Simulation summary

TPSS gives Pb2TiTaO6 (space group P4/mmm) (+1% uniaxial strain along [100]) a computed E_g of 0.0 eV. PBEsol predicts that CsLuC2O6 (space group C2/c) has a cell volume per atom of 15 Å3/atom. PBE gives ordered InP0.4As0.6 (space group Imm2) (remark: without LO-TO splitting) a highest Γ-point phonon frequency of 302 cm-1. PBE+D3(BJ) gives hexagonal HgO ((0001) biaxial strain, ε = +1.5%) (remark: without LO-TO splitting) a highest Γ-point phonon frequency of 552 cm-1. PET-OMAD-S (machine-learned potential) gives matlockite (PbFCl) (space group P4/nmm) (under uniaxial strain of -3% in the [001] direction) a cell volume per atom of 20 Å3/atom. As measured, unstrained PbFCl (P4/nmm) has a volume of 20.40 Å³/atom (diffraction). PBE predicts that TaW3O8 (space group Pmmm) ((100) biaxial strain, ε = -1.5%) has a cell volume per atom of 11 Å3/atom. PBE gives ordered ZnTe0.75S0.25 (space group P-43m) ((001) biaxial strain, ε = -2.4%) a hole conductivity effective mass (directional harmonic mean) of 0.216 mₑ. MACE-MPA-0 (machine-learned potential) predicts that GdAg3B (space group Pm-3m) has a VRH shear modulus G of 23.31 GPa, a Hill-averaged Young's modulus of 63.43 GPa, a C11 of 135.4 GPa, a C12 of 45.81 GPa, a C44 of 14.58 GPa and a Hill-averaged Poisson ratio of 0.360. HSE06+D3(BJ) gives InBP2 (space group R3) a computed E_g of 0.0 eV. LDA predicts that Bi3SbS2Te4 (space group Cm) (under +2.25% shear between [100] and [010]) has a mean NN distance of 2.886 angstrom, a shortest S–neighbor distance in the first coordination shell of 2.589 angstrom and a d_max from S to its first coordination shell of 3.174 angstrom. PBE predicts that LiTiO3 (space group P4mm) has a near-Fermi-level density of states (DOS, window half-width ≈ 0.2 eV) of 0.525 states/eV per atom. PBE predicts that a two-dimensional (2D) nanosheet of TiSn2Se6 (uniaxial Δa/a_0 = -3%, with a the shortest lattice vector) has a vacuum work function of 5.6 eV. PET-MAD-S 1.6+D3(BJ) (machine-learned potential) gives trigonal Se (space group P3221) (+1.6% biaxial strain in the (0001) plane, other dimensions held) (remark: doubtful: it relaxed to a cell whose proportions differ from the given one's by over 8%; without LO-TO splitting) a highest Γ-point phonon frequency of 224 cm-1. As measured, unstrained Se (trigonal, P3121) has a highest zone-centre phonon of 237 cm⁻¹ (A1 mode, Raman scattering). LDA gives Ga2AlBN4 (space group Pm) a computed E_g (direct) of 3.054 eV. r2SCAN gives ordered Hf0.25Zr0.75O2 (space group Pmm2) ((100) biaxial strain, ε = +1.6%) a hole conductivity effective mass (directional harmonic mean) of 1.299 mₑ, an E_strained − E_unstrained of 4.583 meV/atom and a ⟨σ_∥⟩ (tension positive) of 4.206 GPa. PBE predicts that ordered Ta0.5Nb0.5N (space group P-3m1) ((0001) biaxial strain, ε = +1.2%) has a near-Fermi-level density of states (DOS, window half-width ≈ 0.2 eV) of 0.222 states/eV per atom, an E_strained − E_unstrained of 6.850 meV/atom and a ⟨σ_∥⟩ (tension positive) of 8.371 GPa. SevenNet-l3i5+D3(BJ) (machine-learned potential) gives ordered In0.5Ga0.5Se (space group R3m) (uniaxial strain ∥ [11-20]: +3.6%, transverse dimensions constant) an E_strained − E_unstrained of 6.962 meV/atom and a uniaxial stress σ (positive in tension) of 2.237 GPa. PBE gives LaYAl2O6 (space group R32) a cell volume per atom of 11 Å3/atom. MACE-MPA-0 (machine-learned potential) gives La2GaYO6 (space group R-3) a C44 of 32.60 GPa. PBE gives fcc Co (under uniaxial strain of +1% in the [111] direction) a cell volume per atom of 11 Å3/atom. Measurements on unstrained Co (Fm-3m) find a volume of 11.13 Å³/atom (diffraction). PBE gives ordered GaP0.2As0.8 (space group I-4m2) a cell volume per atom of 23 Å3/atom. PBEsol gives RuCoPtNi (space group Pmm2) (keeping the FeCoPtNi lattice) a mean NN distance of 2.503 angstrom and a mean distance d_avg of the 12 nearest atoms from the Ru site of 2.544 angstrom. PBEsol predicts that Ag2InScO4 (space group P-3m1) (remark: without LO-TO splitting) has a highest Γ-point phonon frequency of 659 cm-1. PBE gives Co2PtNi (space group Cmmm) a net spin moment of 1.1 Bohr magnetons per atom.